[RPBE on r2SCAN geometries] Ni2Al3 intermetallic [P-3m1]: formation energy = -0.60 eV per atom; vs observed: formation enthalpy = -67.5 kcal/mol (298 K)
[PBEsol on rescaled r2SCAN geometries] molybdenum silicide (MoSi2) [I4/mmm]: formation energy = -0.60 eV per atom; vs observed: formation enthalpy = -132 kJ/mol (298 K, Knudsen effusion)